Simulation summary

formula  symmetry  system  method  remark  result  observed
intermetallic Ni3Cu  I4/mmm, no. 139  -  r2SCAN meta-GGA  -  average DOS within approximately ±0.4 eV of the Fermi level 1.053 states/eV per atom; near-EF spin polarization -68.23 %; maximum atom-resolved spin moment 0.624 Bohr magnetons  -
Sr2Ca2Bi2S  Fmmm  -  r2SCAN meta-GGA  -  cell volume per atom 34.1 A^3/atom  -
La2Ir4GaAs3  P-4m2  -  r2SCAN meta-GGA  -  a 4.243 Å; c-axis length 10.32 Å  -
silver bismuth tungsten oxide (AgBiW2O8)  C2/m, no. 12  neutral bismuth self-interstitial, 24-atom supercell  DFT (PBEsol)  -  computed widest band gap in the vicinity of the Fermi level 1.382 eV; computed energy gap between occupied and unoccupied states 0.000 eV  -
molybdenum arsenide (MoAs2)  C2/m, no. 12  (010) slab, slab thickness = 6.6 Å  DFT-LDA  -  average DOS within approximately ±0.2 eV of the Fermi level 0.692 states/eV per atom  -
MgZn7Se2Te6  P1  -  HSE06 hybrid DFT  -  a 4.293 Å; cell length b 7.446 Å; c-axis length 14.86 Å  -
YMnSiN  P4/nmm  -  DFT (PBEsol)  -  a 3.605 Å; c-axis length 8.397 Å; mass density 5.659 g/cm3; ⟨dNN⟩ 2.027 Å; minimum interatomic distance 1.766 Å  -
intermetallic LaAg2Sn  P63/mmc, no. 194  (10-10) slab, slab thickness = 12.4 Å  optB88-vdW  -  work function 3.50 eV  -
Nb3Ni5Sb5  C2  Mo substituting for Nb (site 1 of 2), 1 in 6  BLYP  doubtful: it includes the strain energy of another functional's geometry  substitutional energy 1.51 eV  -
IrCo4Cu3Al8  Pmm2  Pd substituting for Cu (next to 8 Al, 5 Cu and 1 Ir), 1 in 6  HSE06 hybrid DFT  doubtful  substitutional energy -1.63 eV  -
KICl2  C2/c, no. 15  -  DFT (PBEsol)  -  cell volume per atom 37.4 A^3/atom  KICl2 (P21/c): volume 33.47 Å³/atom (diffraction)
InSbTe2S  Cm  -  r2SCAN+D3(BJ)  -  average bond length from S to its 3 closest atoms 2.629 Å; average bond length from Te to its 3 closest atoms 3.008 Å  -
nickel cobalt telluride (NiCo2Te4)  I41/amd, no. 141  -  DFT-LDA  -  average DOS within approximately ±0.4 eV of the Fermi level 0.484 states/eV per atom  -
intermetallic PdAg4Zn5  P4/mmm, no. 123  -  DFT (PBEsol)  -  average DOS within approximately ±0.2 eV of the Fermi level 0.298 states/eV per atom  -
scandium aluminum chloride (ScAlCl6)  R3, no. 146  neutral vacant chlorine site (site 2 of 2), 32-atom supercell  r2SCAN+D3(BJ)  -  mean radial shift ⟨Δr⟩ of the defect's first neighbours (negative if inward) 0.319 Å; maximum host-atom displacement 0.405 Å  -
Zr6C2N  P42/mnm, no. 136  (101) slab, slab thickness = 9.5 Å  DFT (PBEsol)  -  average DOS within approximately ±0.2 eV of the Fermi level 0.762 states/eV per atom  -